Simulation summary

TiCoNiAl2 (space group Pc, monoclinic), 2 + 2 superlattice | EAM (force field) (remark: doubtful: it relaxed to a cell whose proportions differ from the given one's by over 8%) | bulk modulus 96 GPa
Pb2CdSnSe4 (space group P2/m) | hybrid DFT (HSE06) | calculated Eg 0.00 eV
Hf2Sc2IrNi2Zn (space group R-3m), 2 + 2 superlattice | MACE-MPA-0 (machine-learned potential) | Hill shear modulus 44.62 GPa | polycrystalline Young's modulus (Hill) 119.2 GPa | elastic constant C11 195.4 GPa | elastic constant C12 100.2 GPa | elastic constant C13 81.31 GPa | elastic constant C33 180.7 GPa
Au2In2Sn (space group P3m1) | SevenNet-l3i5 (machine-learned potential) | heat of formation -0.08 eV/atom
Nb2Mo2C3 (space group R3m), 4 + 4 superlattice | hybrid DFT (HSE06) | cell volume per atom 11.7 Å3/atom
Sb2SSe2, two-dimensional structure, two layers, parallel, Se over Se | HSE06+D3 | valence band maximum below the vacuum level 5.61 eV
Zr4IrCu (space group P4/mmm) | hybrid DFT (HSE06) | electronic DOS in a window of about ±0.4 eV centered on the Fermi energy 0.522 states/eV per atom
InBiSe2 (space group R-3m, rhombohedral) | BLYP | cell volume per atom 32.9 Å3/atom
NbMoS4 (space group R3m, rhombohedral), 1 + 1 superlattice | HSE06+D3(BJ) | calculated Eg 0.00 eV
cubic antiperovskite Ca3GeO | r2SCAN+D3(BJ)-ATM | calculated Eg 0.22 eV; vs experiment: Ca3GeO (Imma): band gap 0.8 eV (powder, diffuse reflectance)
SnPbSb2O4ICl (space group Amm2), 1 + 1 superlattice | DFT (LDA) (remark: doubtful: it includes the strain energy of another functional's geometry) | heat of formation -1.28 eV/atom
CaCuAuSn2 (space group P2/c), 2 + 2 superlattice | DFT (PBEsol) | cell volume per atom 22.4 Å3/atom
Mn3Ni (space group P-6m2, hexagonal) | MEAM (force field) | cell volume per atom 12.1 Å3/atom
Y3GaC (space group Pm-3m) | DFT (r2SCAN) | density 5.056 g/cm³ | ⟨dNN⟩ 2.629 Å | a-axis lattice constant 4.855 Å | average bond length from C to its 6 closest atoms 2.428 Å
BaSrGa6Al2 (space group Pmn21), 2 + 2 superlattice | DFT (r2SCAN) | density 5.244 g/cm³ | ⟨dNN⟩ 2.779 Å | a-axis lattice constant 4.543 Å | b-axis lattice constant 9.136 Å | c 10.64 Å | average bond length from Ba to its 16 closest atoms 3.500 Å
La2FeRuGe2 (space group P2_1/m, monoclinic), 2 + 2 superlattice | DFT (LDA) (remark: doubtful: it includes the strain energy of another functional's geometry) | heat of formation -0.61 eV/atom
ordered AlAs0.5P0.5 (space group P-6m2, hexagonal), 1 + 1 superlattice | hybrid DFT (HSE06) | heat of formation -0.37 eV/atom
TaSeS (space group Cm, monoclinic) | r2SCAN+D3(BJ) | heat of formation -1.08 eV/atom
LiNbFePb (space group F-43m, cubic) | SevenNet-0+D3(BJ) (machine-learned potential) | cell volume per atom 14.6 Å3/atom
Hf2CTe (space group R3m, rhombohedral) | HSE03 | cell volume per atom 17.4 Å3/atom
Zn2Hg4TeSSe4 (space group Cm, monoclinic), 1 + 1 superlattice | DFT (r2SCAN) | cell volume per atom 27.5 Å3/atom
LaRhPdBiAs (space group P4/nmm) | MACE-MPA-0 (machine-learned potential) | bulk modulus 89 GPa
CoRuCuAl2 (space group Pmn2_1, orthorhombic), 2 + 2 superlattice | DFT (r2SCAN) | heat of formation -0.36 eV/atom
SrNiPtGe (space group P2/c, monoclinic), 2 + 2 superlattice | SOGGA | electronic DOS in a window of about ±0.4 eV centered on the Fermi energy 0.527 states/eV per atom
TaTiCo6 (space group I4mm, tetragonal), 1 + 1 superlattice | DFT (LDA) | net spin moment 0.10 μB/atom
CaMg2S3 (space group P-3m1, trigonal) | DFT (PBEsol) | hole effective mass (harmonic mean over directions) 0.502 m₀
Ag2AlGaO4 (space group R-3m), 1 + 1 superlattice | DFT (PBEsol) | heat of formation -1.65 eV/atom
ZnCd5SeSTe4 (space group P3m1), 1 + 1 superlattice | PET-OMat-S+D3(BJ) (machine-learned potential) | elastic constant C44 10.85 GPa | maximum zone-centre phonon frequency ω_max of the modelled cell 270.8 cm^-1 | ν (Hill average) 0.362 | polycrystalline longitudinal sound velocity 3.334 km s⁻¹ | polycrystalline shear wave velocity 1.550 km s⁻¹ | Debye temperature derived from elastic moduli 165.6 K
InGaSSe2, two-dimensional structure, two layers, parallel, Se over In | LAK (remark: doubtful: the k-mesh, or the interpolation on it, may be too coarse) | vacuum work function 3.70 eV
Ti4Fe3Ir (space group P4/mmm, tetragonal) | PBEsol+SOC | electronic DOS in a window of about ±0.4 eV centered on the Fermi energy 0.745 states/eV per atom | maximum spin magnetic moment on a single atom 0.482 Bohr magnetons | maximum on-site orbital magnetic moment (absolute value) 0.009 Bohr magnetons
Ti2Ni3 (space group I4/mmm, tetragonal) | DFT (r2SCAN) | electronic DOS in a window of about ±0.4 eV centered on the Fermi energy 0.709 states/eV per atom
MgMnMo2O8 (space group P2, monoclinic), 1 + 1 superlattice | DFT (PBEsol) (remark: doubtful) | CBM effective mass 1.94 m₀